Simulation summary

We ran AM05 on Al3Ru2 (space group P-3m1, trigonal) and found that its mean atomic volume is 15.2 Å3/atom.

When Pd3V (space group Pm-3m, cubic) (+0.8% biaxial strain parallel to (111)) is calculated with r2SCAN (remark: not the ground state), the mean atomic volume is 14.7 Å3/atom. Experiment gives unstrained Pd3V (I4/mmm) a volume of 14.34 Å³/atom (diffraction).

We ran r2SCAN on VP (space group I4_1md, tetragonal) and found that its mean atomic volume is 13.2 Å3/atom. Experiment gives VP (P63/mmc) a volume of 13.62 Å³/atom (diffraction).

When HgCdZnAsI3 (space group Pm, monoclinic) is calculated with PBEsol, the mean atomic volume is 35.0 Å3/atom.

We ran LDA on InAl3As4 (space group P-43m, cubic) (at 3 gigapascals) and found that its mean atomic volume is 22.6 Å3/atom.

We ran r2SCAN+D3(BJ) on TiSiC2 (space group R3m, rhombohedral) (+2% biaxial strain parallel to (0001)) and found that its mean atomic volume is 11.9 Å3/atom.

When stannite-type SnCdCu2S4 (at 1.5 gigapascals) is calculated with PET-MAD-S 1.6 (machine-learned potential), the mean atomic volume is 20.8 Å3/atom.

We ran PBEsol on AgTi (space group Pm-3m, cubic) and found that its mean atomic volume is 16.9 Å3/atom. In the lab, AgTi (P4/mmm) shows a volume of 17.17 Å³/atom (diffraction).

We ran OFR2 on NbTi2 (space group Cmcm, orthorhombic) and found that its mean atomic volume is 17.3 Å3/atom.

When AuY2LiO2Te2 (space group P-4m2, tetragonal) (+2.4% [100] uniaxial strain) is calculated with PBEsol, the mean atomic volume is 19.3 Å3/atom.

When SnNi6Ta (space group P4/mmm, tetragonal) is calculated with HISS, the mean atomic volume is 12.0 Å3/atom.

We ran LDA on In2Pt (space group Fm-3m, cubic) (-1.2% biaxial strain parallel to (111)) and found that its mean atomic volume is 20.9 Å3/atom. Experiment gives unstrained In2Pt (Fm-3m) a volume of 21.48 Å³/atom (diffraction).

We ran BEEF-vdW on NbTa2 (space group I4/mmm, tetragonal) and found that its mean atomic volume is 18.3 Å3/atom.

When AuAgBa2As2 (space group P-6m2, hexagonal) is calculated with vdW-DF-C09, the mean atomic volume is 26.9 Å3/atom.

We ran PET-MAD-S 1.6 (machine-learned potential) on Ga2In5As3Sb4 (space group R3m, rhombohedral) and found that its mean atomic volume is 30.4 Å3/atom.

We ran r2SCANh+SOC on In2Ga2AlAs5 (space group I-4m2) and found that its mean atomic volume is 24.8 Å3/atom.

When Ga5RuHf (space group P4/mmm, tetragonal) is calculated with HSE06, the mean atomic volume is 16.8 Å3/atom.

We ran r2SCAN on RuTi3 (space group Fm-3m, cubic) (remark: doubtful: the cells may be in different spin or electronic states, so their differences needn't come from the stated change) and found that its mean atomic volume is 15.4 Å3/atom.

We ran PBEsol on Sn2Ge3Si3 (space group Cmm2, orthorhombic) and found that its mean atomic volume is 24.4 Å3/atom.

We ran vdW-DF2 on Ta2SiGe (space group P2/m, monoclinic) and found that its mean atomic volume is 17.7 Å3/atom.

When ScAlTa2O8 (space group Imm2) is calculated with PBEsol, the mean atomic volume is 11.0 Å3/atom.

When MoNi2 (space group P6/mmm) is calculated with HSE06, the mean atomic volume is 11.8 Å3/atom.

When Ni2PdGe (space group P4/mmm) is calculated with r2SCAN, the mean atomic volume is 12.3 Å3/atom.

When NaIO3 (space group P6_3, hexagonal) is calculated with vdW-DF3-opt2, the mean atomic volume is 16.0 Å3/atom. When NaIO3 (Pna21) is measured, the volume is 14.94 Å³/atom (diffraction).

We ran PBEsol on GaCa3O (space group Pm-3m, cubic) and found that its mean atomic volume is 21.3 Å3/atom.

When Lu2CsF7 (space group Cmmm, orthorhombic) is calculated with r2SCAN, the mean atomic volume is 16.9 Å3/atom.

When Co2RhIr2 (space group Cmcm, orthorhombic) is calculated with HISS (remark: doubtful: the cell isn't fully relaxed), the mean atomic volume is 13.7 Å3/atom.

We ran PBEsol on Ba2IrO4 (space group I4/mmm) (-1% biaxial strain in the (110) plane) and found that its mean atomic volume is 14.8 Å3/atom.

When Mg6SeO5 (space group P31m, trigonal) is calculated with r2SCAN, the mean atomic volume is 13.5 Å3/atom.

When scheelite-type YAsO4 is calculated with MACE-MPA-0 (machine-learned potential), the mean atomic volume is 12.2 Å3/atom. As measured, YAsO4 (I41/amd) has a volume of 12.40 Å³/atom (diffraction).

When Ti3C2Si (space group P6_3/mmc, hexagonal) is calculated with r2SCAN, the mean atomic volume is 12.0 Å3/atom. Experiment gives it a volume of 11.89 Å³/atom (diffraction).

When Y2SeSTe (space group Imm2, orthorhombic) is calculated with HSE06, the mean atomic volume is 31.2 Å3/atom.